Calculated properties

In experiments on unstrained TiO2 (anatase, I41/amd), the smallest direct gap is 3.98 eV (experiment quoted from earlier work). With r2SCAN+SOC, we obtain for TiO2 [Fm-3m] (at the lattice parameters of HfO2) a theoretical lowest direct band-gap energy E_dir of 1.841 eV.
With PBEsol, we obtain for a freestanding sheet of Sn2Ge2P2IBr (strained +0.75% along both in-plane axes) a theoretical lowest direct band-gap energy E_dir of 1.013 eV.
Calculations on LuTlTe2 [I4/mcm] with HSE06@PBE yield a theoretical lowest direct band-gap energy E_dir of 1.503 eV.
With PBE, we obtain for Bi2VAsO8 [I-4] a theoretical lowest direct band-gap energy E_dir of 2.462 eV.